Computed values

crystal  space group  case  method  volume per atom [Å3/atom]  expt.
rock-salt sodium chloride  -  -  PET-MAD-S 1.6 (machine-learned potential)  22.0  volume 22.42 Å³/atom (295 K, diffraction)
ordered In0.4Ga0.6P0.2As0.8  #160  -  PET-MAD-S 1.6+D3(BJ) (machine-learned potential)  24.2  -
GeHfO3  #221  -  PBE  13.9  -
Cd4Ni2Se3Te3  Pm  -  PBE  28.8  -
Li3BiO4  #31  -  PET-MAD-S 1.6 (machine-learned potential)  11.9  -
PbSb  P4/mmm  -  PBEsol  30.5  -
Mn3ZnF8  P-42m  +1.2% uniaxial strain along [001]  PBEsol  11.6  -
ordered W0.5Mo0.5O3  #4  -  r2SCAN  13.7  -
ordered Mg0.5Cd0.5WO4  #3  +2.4% uniaxial strain along [001]  r2SCAN  11.9  -
GeSiO4  P21/c  -0.5% uniaxial strain along [100]  PET-OMAD-S (machine-learned potential)  8.6  -
CoIn3  P63/mmc  -  r2SCAN  23.6  CoIn3 (P42/mnm): volume 20.70 Å³/atom (diffraction)
LuAP  #140  -  MACE-MPA-0 (machine-learned potential)  9.9  -
Pb2PtMoH12  #12  -  PBE  11.9  -
calcium sulfate  #31  -  SevenNet-l3i5 (machine-learned potential)  13.7  CaSO4 (Cmcm): volume 12.71 Å³/atom (diffraction)
AgInW2O8  P2/c  -  r2SCAN  12.6  volume 12.95 Å³/atom (diffraction)
Na3Ag2  #123  at 2 GPa  MACE-MPA-0 (machine-learned potential)  22.9  -
strontium hexaboride  #221  -2.4% uniaxial strain along [110]  PBEsol  10.3  -
AgBi2S3Br  #11  -2.4% uniaxial strain along [100]  PBEsol  23.1  -
MnZnCl4  #65  -  PBE  22.6  -
TiZrGe  #63  +2.4% biaxial strain in the (001) plane  RPBE  19.5  -
AlB2-type YB2  P6/mmm  -  PW91  12.1  volume 11.98 Å³/atom (diffraction)
cubic BaZrO3  Pm-3m  started as R3m  SevenNet-l3i5 (machine-learned potential)  15.4  volume 14.73 Å³/atom (diffraction)
SrSnO2  P21/m  -  PET-OMAD-S (machine-learned potential)  20.1  -
SrPbSn2O6  Pmm2  -  PBE+D3(BJ)  14.0  -